- orthorhombic TiBaO<sub>3</sub> (Amm2, orthorhombic), ε_[100] = +1.5%, uniaxial: rigid-ion Morse (force field) (remark: doubtful) atomic volume 13 Å^3/atom [observed: unstrained TiBaO3 (Amm2): volume 12.85 Å³/atom (diffraction)]
- rhombohedral Hg<sub>5</sub>S<sub>3</sub>Se<sub>2</sub> (R3m, rhombohedral): Stillinger-Weber (force field) atomic volume 26 Å^3/atom